Relaxed structures from a DFT study of Mo on Hf's site in HfSiO4 (I41/amd)

They can include metastable forms and reference structures, such as a clean host or a free molecule. Learned potentials proposed many of the starting structures, and made any amorphous part.

A periodic cell (Hf15MoO64Si16, atomic moments summing to 1.9 μB), relaxed in r2SCAN with forces of up to 0.13 eV/Å left:
96
Lattice="6.5812 -6.5812 5.9708 6.5812 6.5812 5.9708 -6.5812 -6.5812 5.9708" pbc="T T T"
O -1.211 -1.647 2.648
O 1.212 -1.647 2.649
Si 0.001 -1.646 3.736
Hf 3.287 1.646 3.728
O 3.295 -2.861 4.144
O 3.296 -0.431 4.144
O 0 -2.868 4.805
O 0.001 -0.425 4.806
Hf 0 -4.944 5.219
Si 3.293 -1.646 5.229
O -4.509 -4.926 5.641
O -2.074 -4.936 5.635
O 2.075 -4.936 5.633
O 4.509 -4.927 5.64
O 2.075 1.644 5.633
O 4.51 1.635 5.64
O 2.069 -1.646 6.299
O 4.491 -1.646 6.333
Mo 6.591 -1.647 6.558
Si -3.289 -4.934 6.717
Si 3.289 -4.934 6.716
Hf 0.001 -1.645 6.726
Si 3.289 1.642 6.717
Hf 6.583 4.936 6.73
O 0 -6.156 7.132
O 6.581 -6.112 7.125
O 0.001 -3.723 7.133
O 6.581 -3.665 7.099
O 6.581 0.373 7.099
O 6.581 2.821 7.125
O -3.292 -6.155 7.793
O 3.293 -6.155 7.793
O -3.274 -3.724 7.802
O 3.274 -3.726 7.803
O 3.275 0.433 7.803
O 3.294 2.862 7.793
Hf -3.297 -8.228 8.209
Hf 3.297 -8.227 8.21
Si 0 -4.939 8.209
Si 6.582 -4.882 8.197
Hf 3.31 -1.647 8.218
Si 6.582 1.589 8.197
O -1.219 -8.227 8.612
O 1.221 -8.227 8.611
O -1.218 -1.647 8.628
O 1.216 -1.647 8.627
O 5.324 -1.646 8.693
O 7.824 -1.646 8.678
O -1.212 -4.948 9.296
O 1.212 -4.949 9.296
O 5.365 -4.904 9.277
O 7.798 -4.904 9.277
O 5.365 1.611 9.277
O 7.798 1.612 9.278
Si 0.001 -8.228 9.664
Hf 3.293 -4.933 9.703
Si 0 -1.646 9.703
Si 6.578 -1.647 9.701
Hf 3.292 1.641 9.703
Hf 9.871 1.643 9.699
O 3.29 -9.443 10.113
O 3.29 -7.011 10.114
O 3.265 -2.869 10.129
O 9.894 -2.868 10.127
O 3.265 -0.422 10.129
O 9.893 -0.424 10.127
O 0 -9.421 10.778
O 0 -7.034 10.778
O -0.001 -2.861 10.79
O 6.583 -2.861 10.797
O -0.001 -0.432 10.79
O 6.583 -0.432 10.797
Hf 0.002 -11.537 11.193
Si 3.296 -8.227 11.197
Hf 0.002 -4.919 11.193
Hf 6.581 -4.93 11.189
Si 3.279 -1.646 11.197
Si 9.882 -1.646 11.197
O 2.072 -4.948 11.612
O 4.508 -4.937 11.606
O 2.097 -8.228 12.3
O 4.516 -8.228 12.269
O 2.065 -1.647 12.282
O 4.498 -1.646 12.273
O 8.665 -1.646 12.274
O 11.097 -1.646 12.281
Si 3.293 -4.94 12.688
Hf 6.581 -1.647 12.661
O 6.582 -6.151 13.103
O 6.582 -3.718 13.103
O 3.306 -6.15 13.773
O 3.288 -3.719 13.764
Hf 3.271 -8.227 14.185
Si 6.581 -4.935 14.18
O 5.37 -4.926 15.267
O 7.793 -4.925 15.267

A periodic cell (Hf15MoO64Si16, charge -1, atomic moments summing to 2.8 μB), relaxed in r2SCAN with forces of up to 0.19 eV/Å left:
96
Lattice="6.5812 -6.5812 5.9708 6.5812 6.5812 5.9708 -6.5812 -6.5812 5.9708" pbc="T T T"
O -1.217 -1.647 2.652
O 1.226 -1.646 2.665
Si 0.002 -1.646 3.728
Hf 3.292 1.639 3.731
O 3.328 -2.86 4.152
O 3.327 -0.432 4.152
O -0.002 -2.866 4.8
O -0.002 -0.426 4.8
Hf 0.003 -4.938 5.223
Si 3.333 -1.646 5.25
O 4.502 -4.952 5.63
O -4.501 -4.932 5.631
O -2.07 -4.939 5.639
O 2.075 -4.93 5.638
O 2.075 1.638 5.638
O 4.502 1.659 5.631
O 2.068 -1.647 6.279
O 4.494 -1.645 6.381
Si -3.292 -4.934 6.715
Si 3.293 -4.937 6.716
Hf 0.017 -1.645 6.71
Si 3.293 1.644 6.716
Hf 6.584 4.938 6.714
Mo 6.711 -1.638 6.784
O 6.576 -6.172 7.144
O -0.003 -6.145 7.136
O 6.611 -3.76 7.071
O 0.004 -3.716 7.12
O 6.612 0.474 7.074
O 6.576 2.883 7.144
O -3.292 -6.152 7.794
O 3.295 -6.156 7.792
O -3.289 -3.72 7.797
O 3.282 -3.73 7.803
O 3.284 0.438 7.802
O 3.295 2.864 7.792
Hf -3.285 -8.228 8.211
Hf 3.287 -8.227 8.209
Si -0.001 -4.925 8.207
Si 6.588 -4.93 8.194
Hf 3.299 -1.646 8.212
Si 6.588 1.644 8.197
O -1.219 -8.226 8.571
O 1.221 -8.224 8.594
O -1.227 -1.647 8.63
O 1.201 -1.647 8.608
O 7.75 -1.65 8.66
O 5.217 -1.645 8.858
O -1.228 -4.894 9.27
O 1.221 -4.917 9.274
O 5.37 -4.907 9.282
O 7.8 -4.933 9.286
O 5.37 1.618 9.283
O 7.801 1.644 9.287
Si -0.009 -8.23 9.672
Hf 3.287 -4.927 9.702
Si -0.002 -1.647 9.704
Si 6.537 -1.647 9.746
Hf 3.284 1.634 9.702
Hf 9.877 1.65 9.702
O 3.294 -9.444 10.115
O 3.295 -7.01 10.116
O 3.209 -2.878 10.14
O 9.861 -2.861 10.114
O 3.209 -0.415 10.139
O 9.859 -0.432 10.113
O -0.023 -9.51 10.637
O -0.027 -6.96 10.652
O 0.003 -2.864 10.781
O 6.615 -2.869 10.82
O 0.003 -0.431 10.783
O 6.618 -0.423 10.819
Hf 0.003 -11.493 11.186
Si 3.318 -8.227 11.194
Hf 0.003 -4.963 11.186
Hf 6.583 -4.935 11.193
Si 3.265 -1.646 11.193
Si 9.869 -1.646 11.195
O 2.08 -4.943 11.602
O 4.511 -4.935 11.61
O 4.504 -1.646 12.245
O 2.149 -8.226 12.318
O 4.541 -8.228 12.264
O 2.071 -1.646 12.299
O 8.664 -1.647 12.28
O 11.09 -1.646 12.266
Si 3.29 -4.94 12.685
Hf 6.583 -1.647 12.692
O 6.585 -6.158 13.088
O 6.58 -3.729 13.109
O 3.29 -6.154 13.767
O 3.289 -3.722 13.765
Hf 3.289 -8.227 14.182
Si 6.58 -4.951 14.178
O 5.353 -4.986 15.239
O 7.803 -4.965 15.243

A periodic cell (Hf15MoO64Si16, charge -1, net moment 3 μB), relaxed in HSE06 with forces of up to 0.17 eV/Å left:
96
Lattice="6.5812 -6.5812 5.9708 6.5812 6.5812 5.9708 -6.5812 -6.5812 5.9708" pbc="T T T"
O -1.219 -1.65 2.662
O 1.219 -1.65 2.663
Si 0 -1.649 3.727
Hf 3.296 1.64 3.735
O 3.304 -2.86 4.152
O 3.302 -0.437 4.153
O 0 -2.861 4.804
O 0 -0.437 4.803
Hf -0.001 -4.93 5.236
Si 3.324 -1.649 5.239
O -4.499 -4.947 5.639
O 4.499 -4.947 5.638
O 4.499 1.649 5.638
O -2.077 -4.935 5.651
O 2.078 -4.935 5.65
O 2.078 1.637 5.65
O 2.077 -1.649 6.29
O 4.506 -1.649 6.331
Si -3.296 -4.938 6.721
Si 3.296 -4.938 6.72
Hf -0.001 -1.649 6.705
Si 3.296 1.64 6.721
Hf 6.582 4.932 6.714
O 0.001 -6.138 7.149
O 0.001 -3.719 7.124
O 6.581 -3.744 7.127
Mo 6.581 -1.649 7.051
O 6.581 0.446 7.129
O 6.581 -6.167 7.157
O 6.581 2.868 7.155
O -3.295 -6.151 7.796
O 3.295 -6.151 7.797
O -3.3 -3.727 7.798
O 3.3 -3.728 7.798
O 3.302 0.43 7.798
O 3.294 2.853 7.797
Hf -3.282 -8.23 8.218
Hf 3.282 -8.23 8.22
Si 0 -4.921 8.217
Si 6.581 -4.942 8.213
Hf 3.283 -1.649 8.197
Si 6.582 1.645 8.214
O -1.214 -8.229 8.603
O 1.214 -8.229 8.603
O -1.209 -1.648 8.621
O 1.21 -1.648 8.621
O 5.336 -1.651 8.74
O 7.827 -1.651 8.741
O -1.226 -4.886 9.27
O 1.227 -4.886 9.269
O 5.37 -4.931 9.298
O 7.793 -4.931 9.299
O 5.37 1.635 9.299
O 7.792 1.635 9.299
Si 0 -8.231 9.71
Hf 3.286 -4.94 9.708
Si 0 -1.649 9.71
Hf 3.285 1.643 9.709
Hf 9.877 1.643 9.707
Si 6.581 -1.649 9.785
O 3.278 -9.442 10.123
O 3.279 -7.018 10.123
O 3.277 -2.864 10.125
O 9.886 -2.864 10.125
O 3.279 -0.434 10.124
O 9.884 -0.434 10.124
O 0 -9.538 10.619
O 0 -6.927 10.624
O 0 -2.863 10.784
O 6.582 -2.87 10.833
O 0 -0.437 10.785
O 6.582 -0.428 10.831
Hf 0.001 -11.474 11.192
Si 3.258 -8.23 11.209
Hf 0.001 -4.988 11.192
Hf 6.58 -4.95 11.206
Si 3.286 -1.649 11.196
Si 9.877 -1.649 11.197
O 2.082 -4.932 11.609
O 4.504 -4.944 11.622
O 2.075 -8.23 12.301
O 4.505 -8.23 12.26
O 2.081 -1.649 12.28
O 4.502 -1.649 12.268
O 8.661 -1.649 12.269
O 11.081 -1.649 12.281
Si 3.286 -4.941 12.692
Hf 6.581 -1.648 12.735
O 6.582 -6.16 13.092
O 6.582 -3.74 13.122
O 3.28 -6.152 13.769
O 3.288 -3.728 13.768
Hf 3.298 -8.23 14.166
Si 6.581 -4.959 14.188
O 5.355 -4.997 15.24
O 7.808 -4.997 15.24

A periodic cell (Hf15MoO64Si16, charge -2, net moment 2 μB), relaxed in HSE06 with forces of up to 0.13 eV/Å left:
96
Lattice="6.5812 -6.5812 5.9708 6.5812 6.5812 5.9708 -6.5812 -6.5812 5.9708" pbc="T T T"
O -1.22 -1.635 2.674
O 1.22 -1.635 2.674
Si 0 -1.636 3.735
Hf 3.301 1.649 3.736
O 3.317 -2.859 4.15
O 3.311 -0.436 4.148
O 0 -2.857 4.8
O 0 -0.425 4.809
Hf 0.001 -4.939 5.222
Si 3.33 -1.645 5.24
O -4.496 -4.942 5.64
O -2.078 -4.945 5.641
O 2.079 -4.945 5.641
O 4.496 -4.943 5.64
O 4.504 1.634 5.64
O 2.083 1.641 5.653
O 2.064 -1.653 6.269
O 4.488 -1.63 6.348
Si -3.29 -4.943 6.718
Si 3.29 -4.943 6.718
Hf 0.001 -1.642 6.707
Si 3.301 1.639 6.721
Hf 6.581 4.954 6.714
O 0 -6.14 7.122
O 0 -3.723 7.115
O 6.581 -3.743 7.131
O 6.581 0.524 7.11
O 6.581 -6.159 7.167
Mo 6.582 -1.583 7.227
O 6.581 2.917 7.167
O -3.294 -6.154 7.793
O 3.295 -6.154 7.793
O -3.266 -3.741 7.796
O 3.267 -3.741 7.796
O 3.303 0.436 7.803
O 3.301 2.856 7.791
Hf -3.278 -8.226 8.216
Hf 3.278 -8.226 8.214
Si 0 -4.929 8.202
Si 6.581 -4.928 8.218
Hf 3.281 -1.659 8.194
Si 6.581 1.687 8.214
O -1.213 -8.218 8.582
O 1.213 -8.218 8.582
O -1.201 -1.642 8.614
O 1.202 -1.643 8.614
O 5.19 -1.87 8.853
O 7.973 -1.871 8.853
O -1.223 -4.899 9.255
O 1.223 -4.899 9.255
O 5.368 -4.932 9.305
O 7.794 -4.932 9.305
O 5.368 1.662 9.296
O 7.794 1.662 9.296
Si 0 -8.227 9.696
Hf 3.279 -4.932 9.707
Si 0 -1.643 9.709
Si 6.581 -1.645 9.693
Hf 3.28 1.638 9.706
Hf 9.882 1.638 9.706
O 3.265 -9.44 10.12
O 3.271 -7.017 10.118
O 3.259 -0.435 10.13
O 9.904 -0.435 10.13
O 3.174 -2.888 10.163
O 9.989 -2.888 10.162
O 0 -9.563 10.551
O 0 -6.919 10.598
O 0 -2.857 10.781
O 6.581 -2.845 10.835
O 0 -0.428 10.784
O 6.581 -0.423 10.769
Hf 0 -11.446 11.205
Si 3.251 -8.226 11.211
Hf 0.001 -4.995 11.185
Hf 6.582 -4.914 11.203
Si 3.266 -1.653 11.195
Si 9.897 -1.653 11.195
O 2.078 -4.947 11.611
O 4.499 -4.94 11.623
O 4.517 -8.235 12.239
O 2.093 -8.211 12.319
O 4.493 -1.652 12.255
O 8.67 -1.653 12.254
O 2.076 -1.625 12.296
O 11.087 -1.625 12.296
Si 3.28 -4.942 12.691
Hf 6.582 -1.653 12.685
O 6.582 -6.151 13.088
O 6.581 -3.736 13.124
O 3.278 -6.145 13.774
O 3.28 -3.725 13.762
Hf 3.301 -8.24 14.165
Si 6.581 -4.957 14.188
O 5.351 -5.003 15.232
O 7.812 -5.003 15.232

A periodic cell (Hf15MoO64Si16, charge -3, net moment 1 μB), relaxed in HSE06 with forces of up to 0.11 eV/Å left:
96
Lattice="6.5812 -6.5812 5.9708 6.5812 6.5812 5.9708 -6.5812 -6.5812 5.9708" pbc="T T T"
O -1.224 -1.645 2.678
O 1.225 -1.648 2.678
Si 0 -1.646 3.732
Hf 3.307 1.657 3.726
O 3.329 -2.859 4.137
O 3.326 -0.434 4.136
O -0.001 -2.872 4.79
O 0.002 -0.421 4.79
Hf -0.001 -4.973 5.205
Si 3.342 -1.646 5.231
O -4.504 -4.909 5.638
O -2.082 -4.947 5.634
O 2.083 -4.941 5.634
O 4.504 -4.915 5.636
O 4.504 1.617 5.637
O 2.083 1.654 5.633
O 2.047 -1.648 6.222
O 4.485 -1.644 6.353
Si -3.295 -4.937 6.71
Si 3.296 -4.937 6.71
Hf -0.001 -1.645 6.69
Si 3.295 1.644 6.709
Hf 6.582 4.935 6.719
O 0.003 -6.143 7.116
O 6.579 -3.784 7.099
O -0.002 -3.728 7.103
O 6.583 0.491 7.101
O 6.584 -6.19 7.177
O 6.578 2.897 7.177
Mo 6.583 -1.646 7.36
O -3.304 -6.155 7.777
O 3.299 -6.154 7.778
O -3.265 -3.74 7.794
O 3.273 -3.74 7.794
O 3.265 0.448 7.794
O 3.303 2.862 7.777
Hf -3.276 -8.228 8.201
Hf 3.276 -8.228 8.204
Si 0 -4.929 8.195
Si 6.582 -4.939 8.207
Hf 3.26 -1.645 8.178
Si 6.582 1.646 8.207
O -1.213 -8.225 8.55
O 1.214 -8.229 8.549
O -1.189 -1.644 8.596
O 1.19 -1.649 8.596
O 8.144 -1.659 8.969
O 5.02 -1.628 8.968
O -1.226 -4.901 9.244
O 1.228 -4.896 9.242
O 5.363 -4.934 9.288
O 7.799 -4.929 9.289
O 5.363 1.637 9.288
O 7.8 1.642 9.289
Si 6.582 -1.646 9.596
Si 0 -8.227 9.664
Hf 3.275 -4.925 9.701
Si 0 -1.646 9.704
Hf 3.274 1.631 9.7
Hf 9.889 1.632 9.695
O 3.257 -9.441 10.107
O 3.253 -7.015 10.107
O 3.132 -2.896 10.167
O 10.044 -2.897 10.17
O 3.118 -0.395 10.17
O 10.034 -0.396 10.168
O -0.003 -9.547 10.547
O 0.003 -6.909 10.547
O -0.002 -2.864 10.777
O 6.574 -2.852 10.777
O 0.001 -0.429 10.777
O 6.589 -0.44 10.777
Hf 0.002 -11.434 11.192
Si 3.24 -8.228 11.201
Hf 0.001 -5.021 11.194
Hf 6.58 -4.901 11.176
Si 3.24 -1.646 11.179
Si 9.923 -1.647 11.18
O 2.077 -4.958 11.608
O 4.5 -4.934 11.606
O 4.535 -8.226 12.192
O 8.682 -1.65 12.226
O 4.481 -1.641 12.226
O 2.097 -8.232 12.322
O 2.07 -1.651 12.309
O 11.093 -1.643 12.31
Hf 6.581 -1.646 12.62
Si 3.286 -4.937 12.681
O 6.585 -6.145 13.074
O 6.58 -3.731 13.087
O 3.284 -3.719 13.748
O 3.308 -6.135 13.764
Hf 3.322 -8.228 14.146
Si 6.581 -4.944 14.165
O 5.354 -4.978 15.213
O 7.808 -4.973 15.214

A periodic cell (Hf15MoO64Si16, charge -4, net moment 2 μB), relaxed in HSE06 with forces of up to 0.26 eV/Å left:
96
Lattice="6.5812 -6.5812 5.9708 6.5812 6.5812 5.9708 -6.5812 -6.5812 5.9708" pbc="T T T"
O -1.198 -1.658 2.679
O 1.263 -1.66 2.679
Si 0.033 -1.662 3.729
Hf 3.34 1.673 3.722
O 3.348 -2.854 4.144
O 3.315 -0.425 4.135
O 0.028 -2.884 4.793
O 0.032 -0.448 4.797
Si 3.325 -1.633 5.225
Hf 0.026 -4.965 5.267
O 4.518 -4.995 5.618
O -4.47 -4.949 5.626
O -2.069 -4.929 5.638
O 2.122 -4.897 5.638
O 4.519 1.623 5.638
O 2.099 1.642 5.653
Mo 6.619 -1.458 6.134
O 2.078 -1.67 6.263
O 4.476 -1.6 6.338
Si -3.276 -4.926 6.713
Si 3.334 -4.924 6.71
Hf 0.031 -1.732 6.744
Si 3.317 1.632 6.716
Hf 6.609 4.903 6.711
O 0.058 -6.138 7.072
O 0 -3.795 7.11
O 6.593 -3.798 7.091
O 6.615 0.457 7.102
O 6.611 -6.222 7.191
O 6.609 2.892 7.222
O -3.257 -6.138 7.787
O 3.263 -6.132 7.79
O -3.326 -3.714 7.775
O 3.453 -3.705 7.754
O 3.307 0.434 7.801
O 3.34 2.849 7.785
Hf -3.21 -8.224 8.217
Hf 3.277 -8.233 8.21
Si 6.603 -4.947 8.195
Hf 3.39 -1.65 8.209
Si 6.608 1.627 8.211
Si 0.098 -5.036 8.321
O 1.25 -8.389 8.581
O -1.166 -8.209 8.607
O -1.186 -1.678 8.63
O 1.243 -1.647 8.631
O 7.919 -1.653 8.805
O 5.3 -1.627 8.814
O 1.382 -4.403 9.147
O -1.266 -4.689 9.217
O 5.396 -4.951 9.297
O 7.815 -4.939 9.292
O 5.39 1.602 9.292
O 7.826 1.607 9.294
O 0.328 -6.343 9.483
Hf 3.277 -4.892 9.681
Si 0.028 -1.691 9.72
Si 6.611 -1.659 9.709
Hf 3.308 1.639 9.7
Hf 9.904 1.638 9.7
Si 0.076 -7.993 9.793
O 3.319 -9.44 10.123
O 3.302 -7.009 10.092
O 9.936 -0.419 10.138
O 3.34 -2.854 10.159
O 9.92 -2.865 10.153
O 3.274 -0.41 10.152
O -0.061 -9.592 10.588
O -0.002 -2.867 10.843
O 6.605 -2.879 10.811
O 0.029 -0.454 10.78
O 6.618 -0.45 10.812
Hf 0.02 -11.467 11.211
Si 3.323 -8.21 11.189
Hf 0.001 -5.14 11.151
Hf 6.596 -4.953 11.193
Si 3.32 -1.632 11.204
Si 9.91 -1.638 11.196
O 2.087 -4.975 11.591
O 4.512 -4.952 11.617
O 4.565 -8.228 12.234
O 2.173 -8.189 12.305
O 2.121 -1.644 12.29
O 4.533 -1.632 12.277
O 8.692 -1.645 12.259
O 11.097 -1.629 12.296
Si 3.292 -4.95 12.676
Hf 6.616 -1.668 12.729
O 6.609 -6.188 13.087
O 6.577 -3.776 13.096
O 3.298 -3.729 13.746
O 3.303 -6.145 13.766
Hf 3.256 -8.228 14.18
Si 6.601 -4.984 14.174
O 5.365 -5.022 15.21
O 7.834 -4.99 15.218

A periodic cell (Hf15MoO64Si16, charge -4), relaxed in HSE06 with forces of up to 0.17 eV/Å left:
96
Lattice="6.5812 -6.5812 5.9708 6.5812 6.5812 5.9708 -6.5812 -6.5812 5.9708" pbc="T T T"
O -1.203 -1.675 2.685
O 1.264 -1.675 2.685
Si 0.03 -1.667 3.731
Hf 3.356 1.685 3.716
O 3.336 -0.42 4.118
O 3.347 -2.854 4.153
O 0.03 -2.882 4.803
O 0.03 -0.457 4.809
Si 3.338 -1.62 5.214
Hf 0.031 -4.963 5.27
O -4.466 -4.974 5.62
O 4.527 -4.979 5.619
O -2.067 -4.907 5.64
O 2.128 -4.903 5.641
O 4.542 1.591 5.636
O 2.115 1.641 5.656
Mo 6.609 -1.379 6.078
O 2.108 -1.651 6.27
O 4.528 -1.574 6.301
Si -3.277 -4.922 6.712
Si 3.34 -4.921 6.712
Hf 0.031 -1.723 6.744
Si 3.335 1.63 6.714
Hf 6.611 4.872 6.692
O 0.033 -6.129 7.054
O 0.025 -3.778 7.103
O 6.612 -3.843 7.112
O 6.613 -6.259 7.194
O 6.611 0.398 7.172
O 6.612 2.862 7.222
O -3.24 -6.135 7.784
O 3.296 -6.134 7.785
O -3.378 -3.698 7.755
O 3.452 -3.695 7.751
O 3.327 0.432 7.801
O 3.352 2.851 7.781
Hf -3.219 -8.227 8.209
Hf 3.28 -8.228 8.207
Si 6.612 -4.99 8.21
Hf 3.395 -1.648 8.212
Si 6.611 1.621 8.235
Si 0.04 -5.022 8.312
O -1.185 -8.31 8.593
O 1.248 -8.333 8.591
O -1.187 -1.655 8.622
O 1.248 -1.651 8.622
O 5.3 -1.643 8.81
O 7.925 -1.647 8.812
O 1.384 -4.53 9.144
O -1.312 -4.569 9.158
O 5.401 -4.974 9.306
O 7.823 -4.973 9.306
O 5.389 1.611 9.305
O 7.834 1.611 9.305
O 0.072 -6.348 9.438
Hf 3.286 -4.894 9.682
Si 0.03 -1.669 9.716
Si 6.612 -1.662 9.707
Hf 3.309 1.644 9.703
Hf 9.914 1.643 9.705
Si 0.035 -7.991 9.772
O 3.299 -9.435 10.125
O 3.301 -7.001 10.088
O 3.276 -0.412 10.144
O 9.948 -0.413 10.142
O 3.321 -2.855 10.153
O 9.91 -2.858 10.154
O 0.027 -9.548 10.666
O 6.61 -2.884 10.809
O 0.028 -2.829 10.838
O 0.031 -0.417 10.76
O 6.611 -0.449 10.807
Hf 0.029 -11.472 11.243
Si 3.302 -8.201 11.185
Hf 0.027 -5.285 11.195
Hf 6.611 -4.954 11.196
Si 3.317 -1.632 11.2
Si 9.909 -1.632 11.199
O 2.096 -4.989 11.603
O 4.524 -4.942 11.625
O 4.533 -8.229 12.242
O 2.113 -8.159 12.272
O 2.124 -1.637 12.294
O 4.533 -1.635 12.267
O 8.691 -1.636 12.263
O 11.099 -1.635 12.295
Si 3.303 -4.951 12.683
Hf 6.613 -1.663 12.721
O 6.611 -6.18 13.097
O 6.608 -3.768 13.087
O 3.312 -6.148 13.771
O 3.291 -3.73 13.751
Hf 3.247 -8.228 14.185
Si 6.611 -4.966 14.178
O 5.377 -4.969 15.218
O 7.845 -4.968 15.219

A periodic cell (Hf15MoO64Si16, charge -4, net moment 2 μB), relaxed in HSE06 with forces of up to 0.18 eV/Å left:
96
Lattice="6.5812 -6.5812 5.9708 6.5812 6.5812 5.9708 -6.5812 -6.5812 5.9708" pbc="T T T"
O -1.202 -1.669 2.686
O 1.264 -1.669 2.686
Si 0.031 -1.664 3.732
Hf 3.353 1.682 3.715
O 3.339 -2.855 4.148
O 3.335 -0.425 4.119
O 0.03 -2.875 4.811
O 0.031 -0.452 4.805
Si 3.325 -1.627 5.213
Hf 0.03 -4.96 5.289
O -4.467 -4.971 5.617
O 4.528 -4.977 5.616
O -2.068 -4.914 5.648
O 2.128 -4.908 5.649
O 4.537 1.59 5.639
O 2.114 1.639 5.655
Mo 6.612 -1.389 6.128
O 2.097 -1.655 6.27
O 4.509 -1.566 6.295
Si -3.282 -4.922 6.714
Si 3.344 -4.921 6.713
Hf 0.031 -1.733 6.75
Si 3.331 1.629 6.716
Hf 6.612 4.891 6.689
O 0.034 -6.147 7.074
O 0.024 -3.791 7.12
O 6.61 -3.834 7.1
O 6.612 -6.251 7.198
O 6.612 0.449 7.212
O 6.611 2.892 7.232
O -3.249 -6.135 7.785
O 3.305 -6.135 7.785
O -3.377 -3.697 7.755
O 3.452 -3.695 7.751
O 3.325 0.436 7.806
O 3.352 2.853 7.779
Hf -3.227 -8.226 8.206
Hf 3.289 -8.226 8.203
Si 6.611 -4.978 8.203
Hf 3.391 -1.644 8.206
Si 0.041 -5.048 8.335
Si 6.611 1.658 8.257
O -1.188 -8.315 8.578
O 1.253 -8.342 8.573
O -1.187 -1.655 8.623
O 1.248 -1.651 8.624
O 5.301 -1.644 8.8
O 7.923 -1.649 8.8
O 1.386 -4.548 9.149
O -1.312 -4.591 9.167
O 5.402 -4.965 9.303
O 7.821 -4.963 9.302
O 5.389 1.645 9.329
O 7.833 1.646 9.329
O 0.075 -6.378 9.494
Si 0.038 -8.053 9.735
Hf 3.288 -4.897 9.682
Si 0.031 -1.665 9.716
Si 6.612 -1.656 9.697
Hf 3.31 1.643 9.707
Hf 9.912 1.643 9.708
O 3.308 -9.436 10.12
O 3.304 -7.007 10.087
O 3.279 -0.413 10.139
O 9.944 -0.415 10.137
O 3.318 -2.857 10.152
O 9.912 -2.859 10.151
O 0.021 -9.589 10.582
O 6.61 -2.878 10.801
O 0.028 -2.82 10.839
O 0.031 -0.412 10.758
O 6.612 -0.445 10.8
Hf 0.029 -11.469 11.224
Si 3.318 -8.207 11.184
Hf 0.024 -5.258 11.246
Hf 6.61 -4.954 11.191
Si 3.316 -1.632 11.195
Si 9.909 -1.633 11.194
O 2.099 -4.994 11.606
O 4.523 -4.944 11.624
O 4.546 -8.232 12.241
O 2.134 -8.149 12.266
O 2.126 -1.632 12.291
O 4.532 -1.637 12.26
O 8.692 -1.638 12.256
O 11.098 -1.631 12.292
Si 3.304 -4.952 12.684
Hf 6.613 -1.666 12.698
O 6.611 -6.185 13.086
O 6.607 -3.772 13.083
O 3.29 -3.728 13.747
O 3.311 -6.144 13.776
Hf 3.251 -8.224 14.178
Si 6.61 -4.976 14.17
O 5.373 -4.99 15.204
O 7.847 -4.987 15.205

A periodic cell (Hf15MoO64Si16, charge +2), relaxed in DD-RSH-CAM:
96
Lattice="6.5812 -6.5812 5.9708 6.5812 6.5812 5.9708 -6.5812 -6.5812 5.9708" pbc="T T T"
O -1.2 -1.646 2.648
O 1.201 -1.646 2.648
Si 0 -1.646 3.731
Hf 3.288 1.642 3.731
O 3.332 -2.852 4.161
O 3.332 -0.44 4.161
O 0 -2.847 4.814
O 0 -0.446 4.814
Hf 0.001 -4.941 5.222
Si 3.366 -1.646 5.221
O -4.51 -4.922 5.647
O -2.092 -4.935 5.635
O 2.093 -4.935 5.635
O 4.511 -4.922 5.647
O 2.093 1.643 5.635
O 4.511 1.629 5.647
O 2.188 -1.646 6.324
O 4.671 -1.646 6.268
Si -3.295 -4.932 6.716
Si 3.296 -4.932 6.716
Hf 0.001 -1.646 6.697
Mo 6.581 -1.646 6.716
Si 3.296 1.639 6.716
Hf 6.582 4.936 6.736
O 0 -6.144 7.12
O 6.582 -6.04 7.109
O 0 -3.726 7.132
O 6.582 2.747 7.108
O 6.582 -3.558 7.164
O 6.582 0.265 7.164
O -3.292 -6.135 7.798
O 3.293 -6.135 7.798
O -3.306 -3.717 7.786
O 3.306 -3.717 7.786
O 3.306 0.424 7.786
O 3.293 2.843 7.798
Hf -3.286 -8.228 8.213
Hf 3.286 -8.228 8.211
Si 0 -4.939 8.197
Si 6.582 -4.862 8.212
Hf 3.249 -1.646 8.241
Si 6.582 1.57 8.212
O 5.43 -1.647 8.508
O 7.734 -1.647 8.507
O -1.197 -1.646 8.62
O 1.198 -1.646 8.62
O -1.199 -8.227 8.666
O 1.199 -8.227 8.666
O -1.196 -4.949 9.287
O 1.197 -4.949 9.287
O 5.376 -4.895 9.272
O 7.787 -4.895 9.272
O 5.376 1.603 9.272
O 7.787 1.603 9.272
Si 0 -8.227 9.731
Hf 3.293 -4.939 9.702
Si 0 -1.646 9.702
Si 6.582 -1.646 9.672
Hf 3.293 1.647 9.702
Hf 9.87 1.647 9.702
O 3.25 -9.433 10.132
O 3.25 -7.022 10.132
O 3.303 -2.843 10.116
O 9.86 -2.843 10.116
O 3.303 -0.45 10.116
O 9.86 -0.45 10.116
O 6.581 -2.845 10.738
O 6.581 -0.447 10.738
O 0 -2.844 10.784
O 0 -0.448 10.784
O 0 -9.38 10.896
O 0 -7.075 10.896
Hf 0 -11.56 11.162
Si 3.216 -8.227 11.192
Hf 0 -4.895 11.161
Hf 6.582 -4.933 11.192
Si 3.293 -1.646 11.207
Si 9.87 -1.646 11.206
O 2.071 -4.952 11.617
O 4.489 -4.939 11.605
O 1.911 -8.227 12.239
O 4.394 -8.227 12.295
O 2.08 -1.646 12.272
O 4.498 -1.646 12.284
O 8.665 -1.646 12.283
O 11.083 -1.646 12.272
Si 3.286 -4.942 12.687
Hf 6.582 -1.646 12.688
O 6.582 -6.148 13.103
O 6.582 -3.729 13.091
O 3.275 -6.157 13.757
O 3.289 -3.739 13.769
Hf 3.333 -8.227 14.213
Si 6.582 -4.934 14.168
O 5.385 -4.924 15.258
O 7.778 -4.924 15.258
